Formula	Space group	Case	Theory	Remark	Result	experimental value
BaPt3Cu2	P6/mmm, No. 191	+2.4% strain along [0001], no Poisson relaxation	DFT-HSE06	-	density of states N(E) averaged over approximately E_F ± 0.2 eV 0.216 states/eV per atom; E_strain 6.788 meV atom⁻¹; uniaxial stress (+ tensile, − compressive) 4.950 GPa	-
Ti5MoCu4	P4/mmm	-	DFT-HSE06	-	magnetic moment per atom 0.44 μB per atom	-
CAl4Br6O	R3m, No. 160	-	HSEsol	-	conduction-band effective mass 0.75 m_0	-
MnPdCo3Ni3	Amm2	-	PET-OMat-S (machine-learned potential)	without LO-TO splitting	maximum zone-center phonon frequency (no LO-TO splitting) 260 cm^-1	-
zinc blende niobium(III) nitride	-	at 1.5 gigapascals	vdW-DF2	-	density of states N(E) averaged over approximately E_F ± 0.2 eV 0.784 states/eV per atom; average Fermi velocity 3.452 10⁵ m/s; enthalpy difference with respect to the P63/mmc structure 118.6 meV atom⁻¹	-
germanium(IV) selenide (GeSe2)	I-42d, No. 122	(001) biaxial strain, ε_∥ = +2.4%, ε_⊥ = 0	DFT-HSE06	-	computed minimum vertical band gap 2.803 eV; orientationally averaged effective hole mass (harmonic average) 0.560 m_0; E_strain 3.276 meV atom⁻¹; mean in-plane stress σ_∥ (positive = tensile) 0.723 GPa	unstrained GeSe2 (P21/c): band gap = 2.74 eV (at an unstated temperature)
Ag3Al5	Cm, No. 8	-2% (001) biaxial strain	DFT-PBEsol	-	density of states N(E) averaged over approximately E_F ± 0.2 eV 0.255 states/eV per atom; E_strain 7.112 meV atom⁻¹; mean in-plane stress σ_∥ (positive = tensile) -3.772 GPa	-
epsilon-molybdic anhydride	-	-1.5% (001) biaxial strain	M06	-	computed minimum vertical band gap 4.801 eV; median energy of optical excitations 8.195 eV	MoO3 (orthorhombic alpha-MoO3, Pnma): smallest direct gap = 3.2 eV (nanostructure, diffuse reflectance spectroscopy)
DyAgCu4	F-43m, No. 216	-2% (111) biaxial strain	DFT-PBEsol	doubtful: the reference from which the result counts may be unsound	E_strain -13.30 meV atom⁻¹	-
ZnIn4P4Se	R3m	+0.8% biaxial strain in the (0001) plane	DFT (LDA)	-	computed band gap E_g 0.45 eV	-
Ag2CdSiS3Te	Cm	-	HLE17	-	orientationally averaged effective hole mass (harmonic average) 1.002 m_0	-
ZnCdMnNbO6	P1	spins alternating (001) planes	DFT-HSE06	-	magnetic moment per atom 0.00 μB per atom	-